Calculated properties

Task: estimate the PET-OMat-S (machine-learned potential) result for Zr3Rh2NiGa3 (space group P-62m).
Answer: atomic volume 16.8 Å^3/atom

Task: estimate the GGA-PBEsol result for Pt3NiCuAl7 (space group No. 38).
Answer: density of states within about 0.4 eV of the Fermi energy 0.377 states/eV per atom

Task: estimate the GGA-PBEsol result for the (11-20) facet of Ag2Cu2In (space group No. 166) (10.1 Å film).
Answer: density of states within about 0.2 eV of the Fermi energy 0.366 states/eV per atom

Q: What does vdW-DF2 give for Si substituting for P (Si_P) in CrVO4-type PVO4 (1 in 6) (remark: not the ground state)?
A: The net spin magnetic moment per cell is 11 μ_B and the largest single-site spin moment (m_max) is 1.796 μ_B.

Task: estimate the r²SCAN result for a neutral Ge vacancy (VGe) in PdGeS (space group No. 29) (24-atom cell, from the pure elements).
Answer: energy of formation 3.06 eV

Q: What does GGA-PBEsol give for Y3Ga2Sn2 (space group No. 12)?
A: The density of states within about 0.4 eV of the Fermi energy is 0.590 states/eV per atom, the isotropic shear modulus μ (Hill approximation) is 39.24 GPa, the Hill-averaged Young's modulus is 99.89 GPa, the max. Γ phonon freq. (computed cell) is 252.7 cm^-1, the ν_H is 0.273 and the polycrystalline P-wave velocity is 4.437 km/s.

Task: estimate the r²SCAN result for a neutral P-on-Ga antisite (PGa) (next to 2 P and 2 Sb) in ordered GaP0.625Sb0.375 (space group No. 146) (32-atom cell).
Answer: mean outward relaxation of the nearest neighbours around the defect -0.048 Å and displacement d_max of the most displaced host atom 0.376 Å

Q: What does SevenNet-l3i5 (machine-learned potential) give for Cl substituting for O (site 3 of 3) in KLaTi2O6 (space group P4/mmm) (1 in 24)?
A: The substitution energy is 2.85 eV.

Task: estimate the PBEsol+DMFT result for the (100) facet of IrRh2Co4 (space group No. 12) (4.2 Å film).
Answer: maximum PM-phase persistent d-shell moment 1.383 μ_B, largest instantaneous d-electron local moment 1.825 μ_B and mass enhancement factor 2.810

Q: What does LDA give for TiCu2 (space group No. 191)?
A: The density of states within about 0.4 eV of the Fermi energy is 0.722 states/eV per atom.

Q: What does r²SCAN give for Al substituting for Ga (AlGa) in Sc4Ru2GaSn (space group No. 166) (1 in 4)?
A: The substitution energy is 0.28 eV.

Task: estimate the HSE06 result for Mn substituting for Co (MnCo) (site 3 of 3) in IrCo7Si8 (space group No. 146) (1 in 14) (remark: doubtful: it includes the strain energy of another functional's geometry).
Answer: substitution energy 1.68 eV

Task: estimate the r²SCAN result for a neutral Nb vacancy in BaTi2Nb2O6 (space group P4/mmm) (33-atom cell).
Answer: computed occupied-unoccupied gap 0.000 eV

Task: estimate the HSE06 result for CaHfNi2 (space group P4/mmm) (remark: doubtful: it includes the strain energy of another functional's geometry).
Answer: formation energy per atom -0.28 eV atom⁻¹

Q: What does GGA-PBEsol give for BeHg2ZnSeTe3 (space group No. 6)?
A: The incompressibility is 49 GPa.

Task: estimate the r²SCAN result for WMo2Al (space group No. 131).
Answer: formation energy per atom -0.20 eV atom⁻¹

Task: estimate the GGA-PBEsol result for the (100) facet of Mg2InBi (space group No. 59) (10.6 Å film) (remark: doubtful: the cells may differ in a second way, such as a distortion that only some of them made, so their differences needn't come from the stated change).
Answer: specific surface energy 0.39 J m⁻²

Task: estimate the SevenNet-l3i5 (machine-learned potential) result for La3In3Sc2O12 (space group No. 146).
Answer: formation energy referenced to the R-3 phases of In3ScO6 and La3ScO6 39.77 meV/atom

Task: estimate the PET-OMat-S (machine-learned potential) result for a neutral Au vacancy (Vac_Au) (site 2 of 4) in VAu6Cu (space group No. 47) (32-atom cell, from the pure elements).
Answer: energy of formation 0.53 eV

Task: estimate the r²SCAN result for a (10-10) film of BaCu2Al (about 7 Å thick (on the ordered crystal's own axes), with Co for the outermost Cu) (remark: doubtful).
Answer: density of states within about 0.2 eV of the Fermi energy 0.765 states/eV per atom

Q: What does r²SCAN give for La3BiSe2 (space group P-3m1)?
A: The density of states within about 0.4 eV of the Fermi energy is 0.511 states/eV per atom.

Task: estimate the r2SCAN+rVV10 result for YVO3 (space group No. 62).
Answer: computed largest eigenvalue gap in the neighborhood of the Fermi level 1.727 eV and computed occupied-unoccupied gap 0.286 eV
Experimentally, YVO3 (Pnma) has a band gap of 1.7 eV (perovskite, single crystal, RIXS at O K edge).

Q: What does r²SCAN give for Ti6CrMn5 (space group No. 65) (remark: doubtful)?
A: The atomic volume is 14.1 Å^3/atom.

Task: estimate the rev-vdW-DF2 result for a neutral Nb interstitial in Nb4InGaC2 (space group P-6m2) (32-atom cell).
Answer: density of states within about 0.4 eV of the Fermi energy 0.414 states/eV per atom